Calculated properties

formula  space group  case  functional  V/N [Å³ per atom]  lab value
Ni-Cu-Zn compound NiCu2Zn  P4/mmm  ε_[001] = +3%, uniaxial  PET-OMAD-S (machine-learned potential)  11.5  unstrained NiCu2Zn (P4/mmm): volume 12.01 Å³/atom (diffraction)